First-principles data

1. beta-Si3N4 (space group P63/m), (0001)-oriented surface, 5.8 Å film: PBE0@PBE calculated band gap Eg 4.42 eV [expt.: bulk Si3N4 (amorphous): band gap 5.0 eV (298 K)]
2. Hf6W6Bi3Sb (space group R3): PBE crystal density 15.46 g cm⁻³, ⟨dNN⟩ 2.760 angstrom, unit cell dimension a 7.587 angstrom, lattice parameter c 18.90 angstrom, average nearest-neighbor distance around Sb (CN = 12) 2.971 angstrom, average nearest-neighbor distance around Bi (CN = 12) 3.034 angstrom
3. FeB-type HfSi, (001)-oriented surface, 13.1 Å film: PBE surface energy per unit area 2.32 J m⁻²
4. In4AlGa3S3Se5 (space group Pm): LDA formation enthalpy -0.60 eV atom⁻¹
5. ferroelectric LiNbO3 (space group R3c): PBEsol hole effective mass mh* harmonically averaged over directions 1.838 m_0
6. Al3GaO6 (space group Cm), neutral Ga-on-Al antisite (site 3 of 3), 30-atom cell, from the pure elements: PBE+D3(BJ) (remark: doubtful: it includes the strain energy of another functional's geometry) ΔEf 2.93 eV
7. ordered PbS0.5Se0.5 (space group R-3m), neutral sulfur vacancy defect, 28-atom cell: r2SCAN (remark: doubtful) calculated max. energy gap near EF 0.618 eV, calculated occupied-unoccupied gap 0.618 eV [expt.: undoped PbS0.5Se0.5 (alloy, Fm-3m): band gap 0.33 eV (300 K)]
8. Ti, slab cut parallel to the (10-10) plane, about 13 Å thick, with Ta for the outermost Ti: PBE work function φ 4.64 eV
9. tetragonal ZrO2, (100)-oriented surface, 9.0 Å film: HSE06@PBE calculated band gap Eg 4.74 eV [expt.: bulk ZrO2 (tetragonal, P42/nmc): band gap 5.8 eV]
10. LaLuO3 (space group P3m1): MACE-MPA-0+D3(BJ) (machine-learned potential) volume 14.3 Å^3/atom
11. rhombohedral InSe, two-dimensional crystal, 3 layers: HSE06 EA 4.41 eV [expt.: InSe (layered, R3m): electron affinity 4.45 eV (few layers)]
12. zinc blende HfC, (110)-oriented surface, 3.5 Å film: PBE VBM depth below vacuum 3.75 eV
13. ordered InSe0.5S0.5 (space group Pmn21): PBEsol (remark: doubtful: it includes the strain energy of another functional's geometry) formation enthalpy -0.48 eV atom⁻¹
14. PtZn2 (space group Fm-3m), neutral interstitial nitrogen, 24-atom cell, from the pure elements: MACE-MPA-0 (machine-learned potential) ΔEf 2.03 eV
15. trigonal Se (space group P3121): PBE calculated max. energy gap near EF 1.014 eV, calculated occupied-unoccupied gap 1.014 eV [expt.: band gap 1.8 eV (grey (trigonal))]
16. In3PAsSb (space group Imm2), (010)-oriented surface, 8.7 Å film: PBE (remark: doubtful: it includes the strain energy of another functional's geometry) surface energy per unit area 0.40 J m⁻²
17. ordered AgBr0.75Cl0.25 (space group Pm-3m), neutral bromine vacancy defect, 32-atom cell: PBE average nearest-neighbor outward relaxation at the defect site -0.810 angstrom, maximum change in position of a host atom 0.833 angstrom
18. ordered Hf0.75Zr0.25Se2 (space group P2/m), arsenic-for-selenium substitution (site 2 of 4), 1 in 16: rev-vdW-DF2 calculated occupied-unoccupied gap 0.000 eV
19. TiSb2 (space group I4/mcm), (101) surface, 8.7 Å film: MACE-MPA-0 (machine-learned potential) surface energy per unit area 0.80 J m⁻²
20. phenacite-type Ge3N4, (0001)-oriented surface, 4.7 Å film: HSE06@PBE EA 5.68 eV
21. monoclinic Ag3VO4: PBEsol unit cell dimension a 9.869 angstrom, b-axis length 5.000 angstrom, lattice parameter c 10.04 angstrom, crystal density 6.497 g cm⁻³, ⟨dNN⟩ 1.900 angstrom, interaxial angle β in the conventional cell 115.2 ° [expt.: a = 10.188, b = 4.975, c = 10.201 Å (single crystal, 153 K, single-crystal X-ray diffraction, on the paper's own axes)]
22. ordered Na0.5Li0.5C (space group Imm2): PBE+D3(BJ) volume 14.8 Å^3/atom
23. In3GaPAs2Sb (space group Pm): HSE06 (remark: doubtful: it includes the strain energy of another functional's geometry) alloy formation enthalpy from the Pmm2 parent compounds In4PAs2Sb and Ga4PAs2Sb 10.48 meV atom⁻¹
24. MgO, (001)-oriented surface, 17.0 Å film: PBE VBM depth below vacuum 5.22 eV [expt.: MgO (Fm-3m): ionisation energy 6.7 eV (MIES)]